Compound	Space group	System	lab value	Theory	Remark	Cell volume per atom [Å^3/atom]
orthorhombic In<sub>2</sub>Ga<sub>2</sub>N<sub>3</sub>As	Pmm2	(100) plane strained biaxially by +0.5%	-	GFN1-xTB (tight binding)	-	17
trigonal PbGaSnH (lead gallium tin hydride)	P3m1	-	-	GGA-PBE	-	22
cubic Co<sub>3</sub>O<sub>4</sub> (tricobalt tetroxide)	Fd-3m	-1.5% uniaxial strain parallel to [001]	unstrained Co3O4 (Fd-3m): volume = 9.37 Å³/atom (diffraction)	GGA-PBE	doubtful	9
4H-silicon carbide	-	initially P63mc	SiC (R3m): volume = 10.33 Å³/atom (diffraction)	GGA-PBE	-	10
orthorhombic PdSn<sub>4</sub> intermetallic	Ccce	(100) plane strained biaxially by -1.5%	unstrained PdSn4 (Ccce): volume = 23.55 Å³/atom (diffraction)	PET-OMat-S (machine-learned potential)	-	25
W3Pt	Pm-3m	-	-	SevenNet-l3i5 (machine-learned potential)	-	16
δ-WN	P-6m2	-	volume = 10.23 Å³/atom (diffraction)	GGA-PBEsol	-	10
white tin (tin)	-	-	volume = 27.05 Å³/atom (diffraction)	GGA-PBEsol	-	27
tetragonal HfGeO<sub>4</sub> (hafnium germanate)	P-4m2	pressurized to 3 GPa	HfGeO4 (I41/a) at ambient pressure: volume = 10.34 Å³/atom (diffraction)	GGA-PBE	-	11
tetragonal Fe<sub>4</sub>Ti<sub>2</sub>Mn<sub>2</sub>Ge<sub>7</sub> (iron titanium manganese germanide)	I4/mmm	-	-	GGA-PBE	-	14
hcp indium	P6<sub>3</sub>/mmc	-	In (I4/mmm): volume = 26.02 Å³/atom (diffraction)	MACE-MPA-0 (machine-learned potential)	-	27
rhombohedral Al<sub>2</sub>NP	R3m	(11-20) plane strained biaxially by +1%	-	PET-OMat-S+D3(BJ) (machine-learned potential)	-	15
ZrVSe4	Pc	+0.8% biaxial strain in the (001) plane	-	LDA	-	21
AgNiSbBr	R3m	at 4.5 GPa	-	PET-OMAD-S (machine-learned potential)	-	20
tetragonal Hf<sub>2</sub>NbN<sub>3</sub> (hafnium niobium nitride)	I4/mmm	-	-	GGA-PBEsol	-	11
rhombohedral Ag<sub>2</sub>TaNbO<sub>6</sub> (silver tantalum niobium oxide)	R-3	-	-	GGA-PBEsol	-	12